Calculations on Al replacing C in CSi7 (space group R3m) (1 in 4) with DFT (PBE) yield an electronic density of states near the Fermi level (within about 0.4 eV) of 0.178 states/eV per atom.

Calculations on Cd replacing Ga in ordered Ga0.4Al0.6Sb (space group C2) (1 in 6) with DFT (PBEsol) (remark: doubtful) yield a substitutional energy of 0.6 eV.

Calculations on the (11-20) surface of GaAl2P3 (space group P3m1) (5.8 Å film) with PBE0@PBE yield an electron affinity (EA) of 4.7 eV.

With PBEsol+D3, we obtain for a sheet of GaS (gallium(II) sulfide) (space group R-3m) (1 layer) a VBM depth below vacuum of 6.1 eV. When GaS (P63/mmc) is measured, the ionisation energy is 6.5 eV (ultraviolet photoemission in ultrahigh vacuum).

Calculations on the FePbRu2 (110) surface (space group Fm-3m) (11.0 Å film) with r2SCAN meta-GGA yield an electronic density of states near the Fermi level (within about 0.2 eV) of 0.675 states/eV per atom, a spin polarisation of the electronic states near the Fermi level of -7.15 % and a largest atomic spin magnetic moment of 3.402 μ_B.

With SCAN, we obtain for neutral Ru on the Ir site (site 1 of 2) in Ir3O8Ru (space group Cmmm) (24-atom cell) an electronic density of states near the Fermi level (within about 0.4 eV) of 0.470 states/eV per atom.

With DFT (PBE), we obtain for ordered Sn0.625Ge0.375 (space group P-43m) an average volume per atom of 32 Å³ per atom.

Calculations on O4SnTi (space group Cmmm) with DFT (PBE) yield an average volume per atom of 12 Å³ per atom.

Calculations on Al2GaBNP3 (space group Amm2) with PBE0 (remark: doubtful: the step to a band edge, which was taken from another method's bands, may not hold here) yield a theoretical largest energy gap near the Fermi level of 0.760 eV and a theoretical E_gap (HOMO-LUMO) of 0.760 eV.

Calculations on neutral Te on the Pt site in moncheite (platinum ditelluride) (27-atom cell, Te-rich) with DFT (PBEsol) (remark: doubtful) yield a defect formation enthalpy ΔH_f of 0.8 eV.

With DFT (PBE), we obtain for a (100) film of CuTi (about 8 Å thick, with Ag for the outermost Cu) a work function φ of 3.7 eV.

With DFT (PBEsol), we obtain for the Ge4NbRe (100) surface (space group C2/m) (4.1 Å film) a theoretical band gap of 0.0 eV.

With r2SCAN meta-GGA, we obtain for ordered AlSb0.25As0.75 (space group P-43m) an average volume per atom of 24 Å³ per atom.

With DFT (PBE), we obtain for the rocksalt strontium oxide (001) surface (7.8 Å film) a mean distance to the closest neighbouring atom of 2.545 Å, a distance between the top and bottom atomic planes of the slab of 5.135 Å and a shortest interatomic distance d_min of 2.522 Å.

With r²SCAN+rVV10, we obtain for P replacing Te in ZrSiTe (zirconium silicon telluride) (space group P4/nmm) (1 in 16) (remark: doubtful: it includes the strain energy of another functional's geometry) a substitutional energy of 0.7 eV.

With DFT (PBEsol), we obtain for P replacing Ge in CGe3Si4 (space group P-43m) (1 in 12) a unit cell dimension a of 5.217 Å, a mean distance between the dopant and its 4 nearest neighbours of 2.313 Å and a ΔV/V (per-atom volumes) of -0.944 %.